Calculated properties

KScP2O7 (potassium scandium pyrophosphate) in P2_1/c
functional: G0W0 from r2SCAN, before the exciton
calculated band gap by G0W0, before the exciton: 8.61 eV

AuInSe2 in I-42m
functional: a photovoltaic cell's simulation (drift-diffusion, with HSE06's gap and AMSET on r2SCAN's bands)
cell efficiency under the laser at 520 nm: 0.00 %

potassium copper zirconium selenide KCuZrSe3 in Cmcm
functional: HSE06 hybrid DFT
calculated band gap: 1.04 eV
observed: band gap 0.9 eV (powder, diffuse reflectance)

intermetallic Hf6NiAl2(10-10) slab in P-62m, no spin
functional: r2SCAN meta-GGA
work function: 4.10 eV

Pr5Sn3 in P63/mcm
functional: r2SCAN meta-GGA
formation energy: -0.81 eV per atom

titanium nickel arsenide Ti3Ni4As4 in Immm
functional: r2SCAN meta-GGA
remark: the magnetic order is undecided
magnetic moment: 0.06 μB per atom

ordered Ga0.75Al0.25Sb in P-43m
functional: HSE06 hybrid DFT
calculated band gap: 1.06 eV

K2NaVOF5 in I4mm
functional: r2SCAN+U
remark: the magnetic order is undecided
magnetic moment: 0.10 μB per atom

RbK2Au3Sb2 in R-3m
functional: r2SCAN+rVV10
formation energy: -0.52 eV per atom

magnesium beryllium telluride MgBeTe2 in Pna2_1
functional: r2SCAN meta-GGA
volume: 27.8 Å³ per atom

thallium copper sulfide TlCu4S3 in P4/mmm
functional: r2SCAN meta-GGA
excess of the states just below the Fermi level over those just above: 32.8 %
density of states on the side that has fewer: 0.34 per eV per atom

niobium nickel carbide Nb3Ni3C in Fd-3m
functional: r2SCAN meta-GGA
largest atomic moment: 0.41 μB
magnetisation: 0.16 T
size of the spin polarisation at Fermi level: 16 %
lead of parallel spins over the best other order: 10 meV per magnetic atom